DFT results

Crystal & Space group & System & Method & V/N [Å³/atom] & observed \\
\hline
SC16 GaAs & - & - & PBE & 22 & GaAs (F-43m): volume 22.59 Å³/atom (diffraction) \\
Co2GaAl & P4/mmm & +2% uniaxial strain along [110] & PBE & 12 & - \\
Zn$_5$MgO$_6$ & No. 156 & (0001) biaxial strain, ε = -2% & CHGNet 0.3.0+D3(BJ) (machine-learned potential) & 12 & - \\
Mo$_6$TaTi & No. 123 & uniaxial strain ∥ [100]: +1% & PBE & 16 & - \\
HfN & No. 194 & - & PBE & 12 & HfN (Fm-3m): volume 11.53 Å³/atom (diffraction) \\
Mo$_3$TaS$_8$ & No. 187 & - & GFN1-xTB (tight binding) & 18 & - \\
Cu3Au-type SnPt$_3$ & - & at p = 4 GPa & LDA & 15 & SnPt3 (Pm-3m) at ambient pressure: volume 16.00 Å³/atom (diffraction) \\
Ru & No. 139 & - & CHGNet 0.3.0 (machine-learned potential) & 14 & Ru (P63/mmc): volume 13.55 Å³/atom (diffraction) \\
SrZn2Sb2 & P-3m1 & +3% uniaxial strain along [11-20] & SevenNet-l3i5 (machine-learned potential) & 28 & unstrained SrZn2Sb2 (P-3m1): volume 27.06 Å³/atom (diffraction) \\
MoZrTi2Si4 & Pmmm & - & WC & 15 & - \\
CuSr$_2$SbO$_6$ & No. 225 & uniaxial strain ∥ [001]: -1% & MACE-MPA-0 (machine-learned potential) & 13 & - \\
gamma-InSe & No. 160 & uniaxial strain ∥ [0001]: +3% & optB88-vdW & 32 & - \\
TiSe$_2$ & No. 137 & - & PBEsol & 21 & TiSe2 (P-3m1): volume 21.60 Å³/atom (diffraction) \\
Ru$_3$Hf$_2$N$_5$ & No. 139 & - & LDA & 10 & - \\
2H-SnS2 & P-3m1 & - & LDA & 22 & - \\
Ag2SnBr6 & Fm-3m & - & LDA & 27 & - \\